Formula, Symmetry, Case, Functional, Remark, Result, experimental value
La2Se2S, "P-3m1, trigonal", -, DFT (PBEsol), doubtful: it relaxed to a cell whose proportions differ from the given one's by over 8%, lowest Γ-point phonon frequency excluding acoustic modes (imaginary reported as negative) 69.54 1/cm; mean electronic dielectric constant ε_∞ 8.653; mean long-wavelength refractive index 2.942, -
zinc-blende ZnSe, -, +0.75% biaxial strain parallel to (001), PBEsol on HSE06 bands + SOC, -, orientation-averaged electron mobility at 300 K 788.0 cm2/V·s; 300 K electron mobility averaged within the strain plane 787.9 cm2/V·s; out-of-plane component of the electron mobility μ_n under in-plane strain (300 K) 788.1 cm2/V·s; isotropically averaged hole mobility (T = 300 K) 79.20 cm2/V·s; average μ_h in the strain plane at 300 K 72.64 cm2/V·s; hole mobility μ_h normal to the plane of strain at 300 K 92.33 cm2/V·s, "unstrained ZnSe (F-43m): electron mobility 540 cm²/(V s) (300 K, drift mobility, purest material); unstrained ZnSe (zincblende, F-43m): hole mobility 28 cm²/(V s) (300 K, intrinsic)"
half-Heusler ScNiSb, F-43m, at 10 GPa, DFT (PBEsol), doubtful: the gap is so narrow that the bands may be inverted, hole effective mass (harmonic mean over directions) 0.380 m0, -
diamond (C), -, 12 GPa, non-SCC DFTB (tight binding), -, cell volume per atom 5.5 Å^3/atom, "C (Fd-3m) at ambient pressure: volume 5.67 Å³/atom (313 K, diffraction)"
TiCuIrAl, "F-43m, cubic", -, WC, -, theoretical band-gap energy 0.00 eV, -
calcite-type MgCO3, -, -, HSE06@PBE, -, theoretical band-gap energy 7.21 eV, -
CsCl-type SrCd, -, -, DFT (PBE), -, Debye temperature from elastic wave velocities 183.4 K, -
antifluorite Na2Se, -, +1% biaxial strain parallel to (111), RPBE, -, elastic strain energy 0.884 meV atom⁻¹; average in-plane stress (tensile positive) 0.486 GPa, -